At the MACE-MPA-0 (machine-learned potential) level, Ba2SbTaO6 (space group P4/mmm) shows a second-order elastic constant C44 of 41.71 GPa. According to PET-OMAD-S (machine-learned potential), NaLiSc2Se4 (space group P4/mmm) has a second-order elastic constant C44 of 28.32 GPa. According to SevenNet-l3i5 (machine-learned potential), MgCuZn2O4 (space group P3m1) has a second-order elastic constant C44 of 27.48 GPa, an isotropic Poisson ratio (VRH) of 0.389, a polycrystalline longitudinal sound velocity of 5.604 km/s, a polycrystalline transverse sound velocity of 2.393 km/s and a θD from the mean sound velocity of 349.9 K. At the PBE level, B2 LuMg (space group Pm-3m) shows a second-order elastic constant C44 of 48.29 GPa, a ħω_p (directional average) of 4.738 eV, a bulk resistivity × MFP, directional mean of 10.13 10⁻¹⁶ Ω m² and an isotropic Poisson ratio (VRH) of 0.261. Measurements on Mg3Bi2 (P-3m1) find a longitudinal speed of sound of 3.12 km/s (polycrystal, resonant ultrasound spectroscopy), a transverse speed of sound of 1.522 km/s (polycrystal, resonant ultrasound spectroscopy) and a Debye temperature of 175 K (single crystal, calorimetric, T^3 term of low-temperature heat capacity). At the PBE level, trigonal magnesium bismuthide (remark: doubtful) shows a second-order elastic constant C44 of 10.42 GPa, an isotropic Poisson ratio (VRH) of 0.341, a polycrystalline longitudinal sound velocity of 3.084 km/s, a polycrystalline transverse sound velocity of 1.515 km/s and a θD from the mean sound velocity of 165.7 K. When GaSb (F-43m) is measured, the longitudinal speed of sound is 4.26 km/s (298 K) and the transverse speed of sound is 2.52 km/s. When GaSb (sphalerite, F-43m) is measured, the Knoop hardness is 4.48 GPa (varies by 0.27 GPa with indenter orientation). When GaSb (zincblende, F-43m) is measured, the Poisson's ratio is 0.31 and the Debye temperature is 266 K (300 K). According to PBE, wurtzite gallium antimonide (remark: doubtful) has a second-order elastic constant C44 of 23.61 GPa, an isotropic Poisson ratio (VRH) of 0.243, an empirically predicted hardness HV of 4.203 GPa, a polycrystalline longitudinal sound velocity of 3.932 km/s, a polycrystalline transverse sound velocity of 2.292 km/s and a θD from the mean sound velocity of 243.6 K. At the PBE level, Li3Pb (space group Fm-3m) shows a second-order elastic constant C44 of 31.80 GPa and an isotropic Poisson ratio (VRH) of 0.231. According to LDA, ZnSiN2 (zinc silicon nitride) (space group P-6m2) has a second-order elastic constant C44 of 10.14 GPa. In the lab, NiAl (Pm-3m) shows a C44 of 116.8 GPa (single crystal) and a Poisson's ratio of 0.313 (polycrystal, 295 K). At the LDA level, B2 NiAl (space group Pm-3m) shows a second-order elastic constant C44 of 133.3 GPa, an isotropic Poisson ratio (VRH) of 0.305, a polycrystalline longitudinal sound velocity of 6.904 km/s, a polycrystalline transverse sound velocity of 3.656 km/s and a θD from the mean sound velocity of 540.4 K. According to SevenNet-0 (machine-learned potential), HfSnSiGeO8 (space group I-4m2) has a second-order elastic constant C44 of 72.93 GPa, an isotropic Poisson ratio (VRH) of 0.312, a polycrystalline longitudinal sound velocity of 6.946 km/s, a polycrystalline transverse sound velocity of 3.628 km/s and a θD from the mean sound velocity of 535.3 K. According to PBEsol, NbAs (niobium arsenide) (space group I41md) has a second-order elastic constant C44 of 88.43 GPa. According to r2SCAN, CsSn2AsBr2 (space group P-6m2) has a second-order elastic constant C44 of 17.72 GPa, an isotropic Poisson ratio (VRH) of 0.322, a polycrystalline longitudinal sound velocity of 3.054 km/s, a polycrystalline transverse sound velocity of 1.565 km/s and a θD from the mean sound velocity of 161.4 K.